Computed values

[B1WC] C8H7ClO2Ru (No. 2), biaxial ε∥ = +2%, (001) plane: calculated band gap = 3.96 eV
[GGA-PBEsol] Tl2SnCl6 (Fm-3m), +1.5% biaxial strain in the (001) plane (remark: doubtful): harmonic mean of the directional hole effective masses = 1.439 mₑ
[GGA-PBEsol] ordered Ga0.4Al0.6As (No. 8): min. optical phonon freq. at Γ (imag. as negative) = 69.20 1/cm
[DFT-LDA] Ti4RhCu (No. 65), cell parameters taken from Hf4RhCu: density of electronic states g(E) within roughly 0.2 eV on either side of the Fermi level = 0.792 states/eV per atom
[MACE-MPA-0 (machine-learned potential)] Zn6Te5Se (No. 23): volume = 25.7 A^3/atom
[PET-OMat-S (machine-learned potential)] La4Ni3PtO10 (No. 2): shear modulus (VRH average) = 41.72 GPa, Young's modulus E in the Hill approximation = 112.7 GPa, Poisson's ratio (Voigt–Reuss–Hill average) = 0.350, polycrystalline longitudinal elastic wave velocity vl = 4.938 km s⁻¹, transverse sound velocity vt of the polycrystalline aggregate = 2.371 km s⁻¹, θD from the mean sound velocity = 333.2 K
[HSE] Mo3Co4Sn2 (No. 164), +1.12% [1-100]/[0001] shear strain: total magnetic moment per atom = 0.85 Bohr magnetons per atom
[DFT-LDA] C24H15PF6O8S8 (P-1): E_f = -0.57 eV atom⁻¹
[GGA-PBEsol] Al5PAs2Sb2 (No. 119) (remark: doubtful): static relative permittivity = 12.5
[r²SCAN] La2Cu3ZnSn4 (P-4m2), +1.5% biaxial strain in the (001) plane, other dimensions held: density of electronic states g(E) within roughly 0.2 eV on either side of the Fermi level = 0.285 states/eV per atom, total energy per atom referenced to zero strain = 4.867 meV atom⁻¹, mean biaxial stress (tension positive) = 2.512 GPa
[r2SCAN+D3(BJ)] ZrW2MoSe3S5 (Pm), +1% uniaxial strain along [100]: density of electronic states g(E) within roughly 0.4 eV on either side of the Fermi level = 0.250 states/eV per atom, total energy per atom referenced to zero strain = 1.034 meV atom⁻¹, σ_uniaxial (tensile > 0) = 1.764 GPa
[EAM (force field)] FeCo4Pd (No. 156): volume = 11.9 A^3/atom
[GGA-PBEsol] alpha-titanium, biaxial ε∥ = +1%, (11-20) plane: volume = 16.8 A^3/atom; vs experiment: unstrained Ti (P63/mmc): volume = 17.66 Å³/atom (diffraction)
[PET-OMat-S (machine-learned potential)] Pt2CoPdNi4Si4 (No. 38), biaxial ε∥ = +0.5%, (001) plane: total energy per atom referenced to zero strain = 0.563 meV atom⁻¹, mean biaxial stress (tension positive) = 1.437 GPa
[r²SCAN] CaO (Pm-3m), at 4 GPa: calculated band gap = 3.27 eV; vs experiment: CaO (NaCl type, Fm-3m) at ambient pressure: band gap = 7.0 eV (approximate value)
[v2-sregTM] Fe4TiSi3 (No. 123), biaxial ε∥ = -2%, (001) plane: density of electronic states g(E) within roughly 0.2 eV on either side of the Fermi level = 0.169 states/eV per atom